Calculated properties

With r²SCAN, we obtain for the tetragonal HfAl$_{2}$(118) surface (I4$_{1}$/amd) a surface energy per unit area of 1.78 J/m^2.
With RPBE, we obtain for the tetragonal InAlSe$_{2}$(100) surface (I4/mcm) (remark: on (100), C next to Se, O to Al, at a higher saddle than the lowest, with the bond at 1.30 Å) a RPBE transition-state energy for CO$_{2}$ dissociation of 1.63 eV.
Calculations on Y10O9(O2)6 (C2/m) with r2SCAN+rVV10 yield a ρ of 5.13 g/cm3, a decomposition energy (negative if stable) of 38 meV per atom and a cohesion energy of 6.48 eV/atom.
Calculations on cubic NaErPd$_{6}$O$_{8}$ (Pm-3) with r2SCAN, at 300 K with vibrations yield a mean atomic volume at T = 300 K (r²SCAN, lattice vibrations included) of 11.98 Å³ per atom.
Measurements on CdGeP2 (I-42d) find a band gap of 1.7 eV (single crystal, absorption edge and electroreflectance). With G0W0 with spin-orbit coupling, we obtain for chalcopyrite cadmium germanium phosphide (I-42d) a calculated E$_{gap}$ of 1.64 eV.
Calculations on rhombohedral GaAl(BO$_{3}$)$_{2}$ (R-3) with r²SCAN yield an optical dielectric constant of 3.25, a lowest zone-centre optical mode frequency of 256 cm-1 and a wavenumber of the highest vibrational mode at the Brillouin zone center with TO–LO splitting of 1440 cm-1.
With r²SCAN, we obtain for tetragonal Fe$_{2}$Al$_{3}$ (I4/mmm) a calculated E$_{gap}$ of 0.00 eV.
Calculations on cubic Cs$_{2}$RbLuH$_{6}$ (Fm-3m) with an estimate of Ce³⁺'s light (PBEsol ΔSCF and a learned potential's force constants, scaled to measurement) yield an estimated Ce³⁺ 5d→4f emission energy of 1.99 eV.